Simulation summary

With DFT-HSE06, we obtain for monoclinic Nb2 Se3 (space group #11) (biaxially strained by +1.2% in the (100) plane) an electronic DOS in a window of about ±0.2 eV centered on the Fermi energy of 0.284 states/eV per atom, an E_strained − E_unstrained of 3.298 meV/atom and a mean in-plane normal stress in the tension-positive convention of 2.077 GPa.

Calculations on Cu4InSn2Sb (space group Pmm2) with DFT-r2SCAN yield an electronic DOS in a window of about ±0.2 eV centered on the Fermi energy of 0.322 states/eV per atom.

With optPBE-vdW, we obtain for BaPdAuGa (space group R3m) an electronic DOS in a window of about ±0.2 eV centered on the Fermi energy of 0.519 states/eV per atom and an avg. Fermi velocity vF of 5.792 10⁵ m/s.

Calculations on Hf6Bi2As (space group P-62m) with rev-vdW-DF2 yield an electronic DOS in a window of about ±0.2 eV centered on the Fermi energy of 0.754 states/eV per atom.

With SCAN, we obtain for tetragonal Cu4 Nb3 (space group #139) an electronic DOS in a window of about ±0.2 eV centered on the Fermi energy of 0.632 states/eV per atom.

Calculations on tetragonal Nb1 Rh8 (space group #139) with vdW-DF2 yield an electronic DOS in a window of about ±0.2 eV centered on the Fermi energy of 1.129 states/eV per atom.

With DFT-PBEsol, we obtain for rhombohedral C4 N1 Nb5 (space group #166) (at 10 GPa) an electronic DOS in a window of about ±0.2 eV centered on the Fermi energy of 0.366 states/eV per atom.

With DFT (LDA), we obtain for MnTaNb (space group P3m1) (on the lattice of TiTaNb) an electronic DOS in a window of about ±0.2 eV centered on the Fermi energy of 0.861 states/eV per atom and an avg. Fermi velocity vF of 4.066 10⁵ m/s.

Calculations on 1T-TiS2 (space group P-3m1) (+2% uniaxial strain along [0001], other dimensions held) with rev-vdW-DF2 yield an electronic DOS in a window of about ±0.2 eV centered on the Fermi energy of 0.171 states/eV per atom, an avg. Fermi velocity vF of 2.897 10⁵ m/s, an E_strained − E_unstrained of 0.411 meV/atom and a uniaxial stress σ (positive in tension) of 0.702 GPa.

Calculations on trigonal Ba1 Sn2 Sr1 Zn2 (space group #164) (biaxially strained by -1.6% in the (0001) plane) with rMS-RPBEl yield an electronic DOS in a window of about ±0.2 eV centered on the Fermi energy of 0.291 states/eV per atom.

With DFT-HSE06, we obtain for Mn3Ge (space group P63/mmc) an electronic DOS in a window of about ±0.2 eV centered on the Fermi energy of 0.375 states/eV per atom, a spin polarization near the Fermi level of -5.97 % and a largest local spin magnetic moment μ_spin of 3.388 μ_B. As measured, it has an ordered moment of 2.5 μB (for Mn, roughly, at 100 K, by neutron diffraction, on a powder).

With DFT (LDA), we obtain for PbMoSe3Te (space group Pm) an electronic DOS in a window of about ±0.2 eV centered on the Fermi energy of 0.659 states/eV per atom.